Simulation summary

Formula	Space group	System	Method	Remark	Result	lab value
Sc2Pt2Ga3Al	Cm	(010) surface, 10.5 Å film	HSE06	-	electron work function 4.44 eV	-
FeCo6NiPd	Cm	-	GGA-PBEsol	-	DOS within ~0.4 eV of EF 1.026 states/eV per atom; spin polarisation in the vicinity of the Fermi level -58.24 %; largest atomic spin magnetic moment 2.599 μ_B; excess enthalpy over a mechanical mixture of C2/m FeCo6Pd2 and C2/m FeCo6Ni2 3.109 meV atom⁻¹	-
SnGeSi4	P-3m1	neutral Si_Sn center, 36-atom supercell, referenced to the pure elements	vdW-DF3-opt1	doubtful: it includes the strain energy of another functional's geometry	energy of formation -0.49 eV	-
Cu11CaSi	P-1	neutral H_i center, 26-atom supercell, referenced to the pure elements	HSE06	doubtful: it includes the strain energy of another functional's geometry	energy of formation 0.07 eV	-
Heusler FeCo2Si	-	-	r²SCAN	-	DOS within ~0.4 eV of EF 0.349 states/eV per atom; spin polarisation in the vicinity of the Fermi level -20.63 %; largest atomic spin magnetic moment 3.081 μ_B	ordered moment = 2.6 μB (L2_1 full Heusler, for Fe, 300 K, XMCD at L2)
Ga5Ti2	P4/mbm	(100) surface, 18.1 Å thick film	HSE06	-	DOS within ~0.2 eV of EF 0.502 states/eV per atom	-
gaspéite (nickel(II) carbonate)	-	neutral C_i center, 40-atom host supercell	GGA-PBEsol	not the ground state; doubtful: the cell isn't fully relaxed	net magnetic moment of the simulation cell (spin only) 14 μ_B; largest atomic spin magnetic moment 1.568 μ_B	-
AlCu2Ti	P2/m	neutral Vac_Cu center (next to 4 Al, 6 Cu and 2 Ti), 36-atom host supercell	HSE06	-	DOS within ~0.4 eV of EF 0.540 states/eV per atom	-
Cu3InTiSe4	P-43m	-	WC	-	electron band mass 0.89 m_0	-
Hf5C4N	Immm	(010) surface, 9.2 Å thick film	HSE06	-	calculated band-gap energy 0.00 eV	-
HfS3 (hafnium trisulphide)	P21/m	Zr_Hf center, 1/12 substitution	optB88-vdW	doubtful: it includes the strain energy of another functional's geometry	substitutional energy -0.14 eV	-
Au2In6Sn	P-3m1	(10-10) surface, 16.1 Å film	r²SCAN	-	E_surf 0.61 J/m²	-
NiCo3Ir	R3m	(11-20) surface, 5.1 Å thick film	GGA-PBEsol	-	E_surf 2.79 J/m²	-
1T-palladium ditelluride	-	Cd_Pd center, dopant: Cd, 16.7%	r²SCAN	-	cell parameter a 4.121 Å; lattice parameter c 5.295 Å; doped-site bond distance d_avg, averaged over the 6 nearest neighbours 2.944 Å; volume change per atom 3.368 %	-
ordered Ge0.5Si6.5C	Cm	Ga_Si center (site 1 of 10), 1/26 substitution	MGGAC	-	DOS within ~0.4 eV of EF 0.101 states/eV per atom	-
Sn2ZrHf2S10	Cm	2D slab, 1-layer	GAM	-	electron affinity χ 5.57 eV	-